Computed values

crystal, space group, case, functional, remark, calculated widest DOS gap near the Fermi level EF [eV], calculated HOMO-LUMO energy gap ΔEHL [eV], experimental value
PdTe2O5, C2/c, "point defect O_i^0, supercell of 32 atoms", HSE06, -, 1.598, 1.598, -
Al3PO7, R3m, "point defect Va_O^0 (4-fold site), supercell of 33 atoms", HSE06, -, 5.736, 5.736, -
NbSe2IBr, P-1, "point defect Cl_I, 1 in every 6 substituted", HSE06+D3(BJ), -, 1.728, 1.728, -
CuSiO3, Pmma, "point defect As_Cu, 1 in every 6 substituted", r2SCAN+rVV10, not the ground state, 1.522, 0.000, "undoped CuSiO3 (dehydrated dioptase, R-3): band gap = 3.52 eV (powder, 300 K, UV-VIS reflectance)"